First-principles data

Q: What does DFT (PBE) give for MoWS4 (P-6m2)?
A: The theoretical energy band gap is 0.87 eV.
In the lab, MoWS4 (alloy, P63/mmc) shows a band gap of 1.4 eV (photoluminescence at ambient conditions).

Task: estimate the r2SCAN+rVV10 result for NbW$_3$S$_7$Se (Pm, #6) (biaxially strained by -1% in the (001) plane) (remark: doubtful: the average over energy may be far from the value at the Fermi level itself, and can even change the other way).
Answer: average DOS within approximately ±0.4 eV of the Fermi level 0.225 states/eV per atom

Q: What does revPBE give for NiRu (P4/mmm, #123) (using the NiFe cell parameters)?
A: The net magnetic moment μ is 0.00 μ_B/atom.

Q: What does DFT (PBEsol) give for GdLaRu$_4$Si$_4$ (Cmmm, #65) (biaxially strained by +0.5% in the (010) plane)?
A: The average DOS within approximately ±0.2 eV of the Fermi level is 0.521 states/eV per atom, the degree of spin polarisation around E$_F$ is -4.18 %, the maximum local spin moment is 6.807 μB, the energy relative to the unstrained structure is 0.747 meV atom⁻¹ and the average in-plane stress (σ$_{xx}$ + σ$_{yy}$)/2 (tensile > 0) is 1.554 GPa.

Q: What does DFT (PBE) give for Ta$_2$NbN$_3$ (Imm2, #44) (ε_[010] = -1.5%, uniaxial)?
A: The average DOS within approximately ±0.4 eV of the Fermi level is 0.087 states/eV per atom.

Q: What does DFT (PBEsol) give for VMoGeSi3 (Amm2)?
A: The ρ is 6.286 g/cc, the avg. NN distance r$_{NN}$ is 2.590 Å, the lattice parameter a is 4.501 Å, the length of lattice vector b is 4.516 Å, the c-axis lattice parameter is 7.896 Å and the mean distance between the vanadium site and the 10 closest atoms is 2.610 Å.

Q: What does PBE+D3(BJ) give for a two-dimensional structure of Al$_2$SeS (remark: doubtful)?
A: The conduction band minimum below the vacuum level is 3.97 eV.

Task: estimate the DFT (PBE) result for NaZnCO$_3$F (P$\bar{6}$m2, #187).
Answer: effective mass of electrons 0.42 m_0

Task: estimate the PBE0@PBE result for a two-dimensional structure of HfZrS$_4$ (biaxial strain ε$_∥$ = +1.5%).
Answer: E$_{vac}$ − E$_{VBM}$ 7.44 eV

Q: What does MACE-MPA-0 (machine-learned potential) give for CdB$_2$HfO$_6$ (R$\bar{3}$, #148) (biaxially strained by +1.6% in the (0001) plane)?
A: The average volume per atom is 11.4 Å3/atom.

Task: estimate the DFT (PBE) result for Sc$_2$GeSnO$_6$ (R3, #146).
Answer: hole eff. mass (directional harmonic avg.) 2.237 m_0

Q: What does HSE06@PBE give for a two-dimensional structure of GeS?
A: The theoretical energy band gap is 2.41 eV.

Task: estimate the MACE-MPA-0 (machine-learned potential) result for NaInFe$_4$O$_8$ (F$\bar{4}$3m, #216) (remark: not the ground state).
Answer: lowest optical phonon frequency at Γ (imaginary shown as negative) 124.1 cm-1

Q: What does hybrid DFT (HSE06) give for Sc2GaN3 (P-3m1) (+0.5% biaxial strain in the (0001) plane)?
A: The theoretical energy band gap is 1.88 eV.

Task: estimate the PBE0 result for Sn$_7$Si (P3m1, #156) (remark: doubtful).
Answer: theoretical direct band gap 0.313 eV

Task: estimate the PET-MAD-S 1.6 (machine-learned potential) result for Hg2ZnSe2Te (Immm).
Answer: average volume per atom 23.7 Å3/atom

Task: estimate the MS2 result for ScYAlN$_3$ (P3m1, #156) (using the ScInAlN$_3$ cell parameters).
Answer: theoretical energy band gap 0.47 eV

Q: What does DFT (r2SCAN) give for YSc$_2$GaN$_4$ (R$\bar{3}$m, #166)?
A: The Θ$_D$ (elastic) is 642.0 K.

Q: What does DFT (PBEsol) give for Ba$_2$ZrSnO$_6$ (P4/mmm, #123) (ε_[100] = +0.5%, uniaxial)?
A: The effective mass of electrons is 0.31 m_0.

Q: What does DFT (PBEsol) give for ZrMoN2 (R-3m) (+1.5% biaxial strain in the (0001) plane, other dimensions held)?
A: The avg. NN distance r$_{NN}$ is 2.227 Å, the minimum first-shell coordination distance d$_{min}$ of Mo is 2.221 Å and the largest Mo–ligand distance in the first coordination shell is 2.221 Å.

Task: estimate the DFT (LDA) result for WMoRu$_6$ (P$\bar{6}$m2, #187) (biaxially strained by +3% in the (0001) plane).
Answer: average DOS within approximately ±0.2 eV of the Fermi level 1.031 states/eV per atom

Task: estimate the DFT (PBE) result for MoPb$_2$ (I4/mmm, #139).
Answer: N(E$_F$) 0.701 states/eV per atom and mean Fermi velocity ⟨v$_F$⟩ 3.930 10⁵ m/s

Task: estimate the DFT (PBE) result for LuGaO$_3$ (C2/m, #12).
Answer: effective mass of electrons 0.34 m_0

Q: What does DFT (r2SCAN) give for Hf$_2$ZrTiO$_8$ (P2, #3) (remark: doubtful: it includes the strain energy of another functional's geometry)?
A: The enthalpy of formation is -3.70 eV per atom.

Q: What does Stillinger-Weber (force field) give for CdZn2S3 (Imm2) (+0.5% biaxial strain in the (100) plane)?
A: The energy relative to the unstrained structure is 0.402 meV atom⁻¹ and the average in-plane stress (σ$_{xx}$ + σ$_{yy}$)/2 (tensile > 0) is 0.594 GPa.

Q: What does DFT (LDA) give for CdZnSn$_2$Sb$_4$ (I$\bar{4}$, #82) (ε_[100] = -1%, uniaxial)?
A: The theoretical energy band gap is 0.00 eV.

Task: estimate the DFT (PBEsol) result for ilmenite NaSbO$_3$ (biaxially strained by +0.5% in the (0001) plane).
Answer: average volume per atom 13.3 Å3/atom
As measured, unstrained NaSbO3 (R-3) has a volume of 12.92 Å³/atom (diffraction).

Task: estimate the DFT (r2SCAN) result for Ag$_3$VO$_4$ (C2/c, #15).
Answer: lowest optical phonon frequency at Γ (imaginary shown as negative) 38.67 cm-1, mean high-frequency relative permittivity 5.708 and directionally averaged long-wavelength refractive index 2.389

Q: What does DFT (r2SCAN) give for TiSiC$_2$ (P3m1, #156) (under uniaxial strain of +4.5% in the [1$\bar{1}$00] direction, other dimensions fixed) (remark: doubtful)?
A: The energy relative to the unstrained structure is 24.57 meV atom⁻¹.

Task: estimate the DFT (PBEsol) result for SrPbTi$_2$O$_6$ (Fm$\bar{3}$m, #225).
Answer: average volume per atom 12.0 Å3/atom

Task: estimate the DFT (r2SCAN) result for AuInTeSe (R3m, #160) (using the AuBiTeSe cell parameters).
Answer: average DOS within approximately ±0.2 eV of the Fermi level 0.531 states/eV per atom and mean Fermi velocity ⟨v$_F$⟩ 5.103 10⁵ m/s

Task: estimate the TPSS result for CsCl-type CoSi (Pm$\bar{3}$m, #221) (remark: doubtful: it includes the strain energy of another functional's geometry).
Answer: energy relative to the P213 phase 176.1 meV atom⁻¹